| Crystal | Space group | Method | Density of states within about 0.2 eV of the Fermi level [states/eV per atom] | Spin polarisation near the Fermi level [%] | Largest spin moment on one atom [μB] | expt. |
|---|---|---|---|---|---|---|
| tetragonal La₂Fe₂O₃S₂ | I4/mmm, No. 139 | mBEEF | 0.239 | -99.89 | 3.564 | ordered moment 3.3 μB (anti-Sr2MnO2Mn2Sb2 type, tetragonal, for Fe, 1.8 K, neutron powder diffraction) |